Calculated properties

NaPoSeS (space group P2/c, #13), superlattice with 2/2 periodicity by r2SCAN meta-GGA → calculated band gap 0.0 eV
NbSiC2 (space group Pmc21) by GGA-PBEsol → calculated band gap 0.0 eV
orthorhombic mercury monoxide by sX-LDA → calculated band gap 1.9 eV; vs experiment: band gap 2.2 eV (at an unstated temperature)
Zn2Hg4TeSSe4 (space group Cm), 2 + 2 superlattice by r2SCANh → calculated band gap 0.5 eV
CsGdSeS (space group P2/c, #13), superlattice with 2/2 periodicity by HSE06 hybrid DFT → calculated band gap 2.5 eV
Au4TiCu (space group C2/m, #12), superlattice with 2/2 periodicity by PBEsol+DMFT → calculated band gap 0.0 eV
ZnAsP (space group R3m, #160) by r2SCAN meta-GGA → calculated band gap 0.0 eV
ordered WSi0.5Ge1.5 (space group Amm2, #38) by HSE06 hybrid DFT → calculated band gap 0.0 eV
AgPO2 (space group Pm) by HSE06+D3 → calculated band gap 2.2 eV
ordered RuPSe0.5S0.5 (space group P-1, #2), superlattice with 4/4 periodicity by mTASK → calculated band gap 0.6 eV
Y2FeAg (space group P4/mmm) by r2SCAN meta-GGA → calculated band gap 0.0 eV
CuIrAl4 (space group P4/mmm, #123), superlattice with 1/1 periodicity by MS2 → calculated band gap 0.0 eV